{"compound": "Pd₃W", "space_group": "I4/mmm", "system": "uniaxial strain ∥ [110]: +2%", "method": "PET-OMAD-S (machine-learned potential)", "total energy per atom referenced to zero strain [meV/atom]": 4.667, "uniaxial stress σ (positive in tension) [GPa]": 4.856}
{"compound": "Ruddlesden-Popper Sr2TiO4", "space_group": "I4/mmm", "experimental value": "highest zone-centre phonon 578 cm⁻¹ (powder, Raman)", "method": "DFT-r2SCAN", "remark": "without LO-TO splitting", "highest Γ-point phonon frequency [cm⁻¹]": 565}
{"compound": "AuCu₂Mg", "space_group": "P4/mmm", "method": "PET-OMAD-S (machine-learned potential)", "C44 [GPa]": 65.60, "Poisson's ratio from the Hill-averaged bulk and shear moduli": 0.321, "polycrystalline longitudinal sound velocity [km s⁻¹]": 4.227, "shear sound speed (polycrystalline) [km s⁻¹]": 2.171, "Θ_D (elastic) [K]": 299.7}
{"compound": "Cd₃Hg₂SeTe₄", "space_group": "R3m", "method": "PET-OMat-S (machine-learned potential)", "G_H [GPa]": 14.19, "modulus of elasticity (Hill average) [GPa]": 37.43, "C11 [GPa]": 57.10, "C12 [GPa]": 24.49, "C13 [GPa]": 21.34, "C33 [GPa]": 61.91}
{"compound": "Cu₄PtTi", "space_group": "F-43m", "method": "DFT-HSE06", "cell volume per atom [A^3/atom]": 12.8}
{"compound": "CdNScY₂", "space_group": "P4/mmm", "method": "DFT-PBEsol", "remark": "without LO-TO splitting", "highest Γ-point phonon frequency [cm⁻¹]": 410}
{"compound": "HfSi2GeO8", "space_group": "Cmm2", "method": "SCAN", "remark": "doubtful: it includes the strain energy of another functional's geometry", "formation enthalpy [eV/atom]": -2.79}
{"compound": "LaPt₂ScZn", "space_group": "F222", "method": "DFT-PBEsol", "lattice parameter a [Å]": 5.721, "lattice parameter b [Å]": 5.731, "length of lattice vector c [Å]": 12.36, "mass per unit volume [g cm⁻³]": 10.48, "mean nearest-neighbour distance [Å]": 2.767, "mean interatomic distance between lanthanum and its 8 nearest neighbouring atoms [Å]": 3.167}